Calculated properties

1. Mg4Rh2AgAuSb4 (No. 82): r²SCAN+rVV10 E_form -0.48 eV per atom
2. B8 BaO: DFT-PBEsol E_form -2.59 eV per atom [expt.: BaO (NaCl type, Fm-3m): formation enthalpy -553.5 kJ/mol (298 K)]
3. beta-Si3N4: r²SCAN+rVV10 E_form -1.34 eV per atom [expt.: formation enthalpy -828 kJ/mol (powder, 298.15 K, fluorine combustion calorimetry)]
4. LiB24N24 (No. 10): r²SCAN+D4 E_form -1.34 eV per atom
5. TiTaTc2 (No. 225): DFT-r2SCAN E_form -0.59 eV per atom
6. Ag2BiF5 (No. 62): DFT-HSE06 E_form -1.76 eV per atom
7. Mg2Pd2Al (No. 139): DFT-r2SCAN E_form -0.68 eV per atom
8. Mg4Rh2Te7 (P63/mmc): DFT-r2SCAN E_form -0.74 eV per atom
9. AlNbO3 (No. 189): DFT-r2SCAN E_form -2.92 eV per atom
10. In15IrV15AsO64 (No. 1): DFT-r2SCAN E_form -2.15 eV per atom
11. ScZrNb18V18C38 (No. 148): DFT-r2SCAN E_form -0.55 eV per atom
12. Ni3CoO6 (No. 2): DFT-r2SCAN E_form -1.14 eV per atom